In the lab, Ti3Pt (Pm-3n) shows a volume of 15.91 Å³/atom (diffraction).
Task: estimate the DFT (r2SCAN) result for Cr3Si-type Ti3Pt.
Answer: volume 15.9 Å³/atom